Computed values

Crystal  Space group  Case  Theory  Remark  Average volume per atom [Å^3/atom]  measured
As3SbTe6  P21/m, monoclinic  -  DFT-r2SCAN  -  32.7  -
Cl8Cu2K2Pd  C2/m, monoclinic  -  DFT-r2SCAN  -  24.5  -
Cu2O2Se2SiZn  Fmm2, orthorhombic  at 8 GPa  DFT-r2SCAN  -  14.4  -
C12H12N2Te2  P-1, triclinic  at 3 GPa  r²SCAN+D3(BJ)  -  9.6  -
Y3Cu4Ge4  Immm  +1.5% uniaxial strain along [001]  DFT-HSE06  -  17.9  -
elemental phosphorus  Pm-3m, cubic  at 10 GPa  DFT (LDA)  -  13.1  P (Cmce) at ambient pressure: volume 19.03 Å³/atom (293 K, diffraction)
Sc3Ga2Al2N7  R3m  -  r²SCANh+SOC  -  9.9  -
Cd4Bi2O  I4/mmm  -  mBEEF  -  24.1  -
MgIr2Si2  Pmmn  -  DFT-r2SCAN  -  15.3  -
Ir3Mn2Zn  P4/mmm, tetragonal  -  DFT-PBEsol  not the ground state  12.8  -
Hf4N  Cmce, orthorhombic  at 5 GPa  DFT-PBEsol  -  17.3  -
LaScAl2O6  Imm2  -0.8% biaxial strain in the (001) plane  MACE-MPA-0 (machine-learned potential)  -  10.4  -